DFT results

HSE06 gives the Hg_Au defect in a sheet of SnAu₂F₈ (1/6 substitution) an E_vac − E_VBM of 9.53 eV.

HSE06 predicts that the (100) surface of NiAu2In (space group I4/mmm) (6.1 Å film) has an E_vac − EF of 4.69 eV.

HSE06 gives Sb substituting for Hf in KCuHfS3 (space group Cmcm) (1 in 6) a theoretical maximum bandgap in the neighbourhood of the Fermi energy of 1.432 eV and a theoretical occupied-unoccupied gap of 0.000 eV. In experiments on undoped KCuHfS3 (Cmcm), the band gap is 1.7 eV (powder, diffuse reflectance).

r²SCAN predicts that the (110) surface of Co5Pd (space group P4/mmm) (5.4 Å film) has a density of states within about 0.2 eV of the Fermi energy of 0.785 states/eV per atom, a spin polarization around the Fermi energy of -67.50 % and a largest local magnetic moment (spin contribution) of 2.111 μB.

LDA predicts that the neutral V_Te defect in tellurium tetrabromide (space group #2) (30-atom simulation cell, Br-rich chemical potentials) (remark: doubtful: it includes the strain energy of another functional's geometry) has a formation energy of -1.24 eV.

r²SCAN predicts that the (100) surface of TaW₄Mo₄ (space group #139) (18.9-Å-thick slab) has an E_vac − EF of 4.13 eV.

PBEsol gives the (111) surface of L12 Pt3Sn (space group Pm-3m) (6.9 Å film) an E_vac − EF of 5.15 eV.

rev-vdW-DF2 gives TiRh₃ (space group #194) a density of states within about 0.2 eV of the Fermi energy of 0.855 states/eV per atom.